crystal & space group & system & method & remark & calculated smallest direct gap [eV] & experiment \\
\hline
cubic cesium potassium oxide CsKO & F-43m, No. 216 & (110) facet, film thickness 7.0 Å & PBE+D3(BJ) & - & 1.106 & - \\
rhombohedral Sb2SeTe2 & R3m, No. 160 & nanosheet, 2-layer & HSEsol & - & 0.579 & bulk Sb2SeTe2 (R-3m): band gap 0.34 eV (296 K, optical transmission) \\
rhombohedral WS2 & - & nanosheet, layer count 1 & GGA-PBEsol & - & 1.921 & bulk WS2 (3R, R3m): smallest direct gap 2.06 eV (77 K, A exciton transition energy, exciton binding not added) \\
orthorhombic HfSiO4 & Cmmm, No. 65 & (010) facet, film thickness 9.8 Å & GGA-PBEsol & - & 1.008 & - \\
beta-GaS & P63/mmc, No. 194 & - & HSE06@PBE & - & 2.541 & smallest direct gap 2.92 eV (modulated reflectance at room temperature) \\
zinc-blende GaP & F-43m & (110) surface, 9.7 Å film & r²SCAN & - & 1.963 & bulk GaP (F-43m): smallest direct gap 2.9 eV (0 K) \\
wurtzite SnC & P63mc, No. 186 & (11-20) facet, 7.1 Å slab, dangling bonds saturated with H & HSE06@PBE & - & 3.498 & - \\
trigonal AlBN2 & P3m1, No. 156 & (11-20) facet, film thickness 7.1 Å & GGA-PBE & - & 2.559 & - \\
rhombohedral bismuth phosphide BiP & R3m, No. 160 & (11-20) facet, film thickness 6.1 Å & PBE+D3(BJ) & doubtful & 0.408 & - \\
trigonal WSSe & P-3m1, No. 164 & nanosheet, 3-layer & PBE+D3(BJ) & - & 1.192 & WSSe (alloy, P63/mmc): optical gap 1.77 eV (1 layer, micro-photoluminescence peak) \\
orthorhombic magnesium zinc oxide MgZnO2 & Pmc21, No. 26 & (010) facet, film thickness 5.6 Å & r2SCAN+rVV10 & - & 2.419 & MgZnO2 (alloy, P63mc): band gap 4.5 eV (film) \\
rhombohedral yttrium bismuth iodide YBiI6 & R3, No. 146 & nanosheet, layer count 1 & HSE06@PBE & - & 3.970 & - \\